DFT results

[SevenNet-l3i5 (machine-learned potential)] tetragonal Ba2FeNi3P8 (space group P-4m2, #115): elastic modulus C44 = 41.09 GPa, VRH Poisson's ratio = 0.325, polycrystalline longitudinal elastic wave velocity vl = 5.291 km s⁻¹, shear sound speed (polycrystalline) = 2.692 km s⁻¹, Debye temperature (elastic) = 345.0 K
[vdW-DF3-opt1] rock-salt YS (space group Fm-3m): elastic modulus C44 = 22.98 GPa, VRH Poisson's ratio = 0.304, polycrystalline longitudinal elastic wave velocity vl = 5.823 km s⁻¹, shear sound speed (polycrystalline) = 3.092 km s⁻¹, Debye temperature (elastic) = 375.3 K; vs lab value: C44 = 30 GPa, Poisson's ratio = 0.284 (NaCl type, polycrystal), longitudinal speed of sound = 5794 m/s (NaCl type, polycrystal), transverse speed of sound = 3181 m/s (NaCl type, polycrystal), Debye temperature = 370 K (from elastic constants, calculated from measured sound velocities, sound velocity)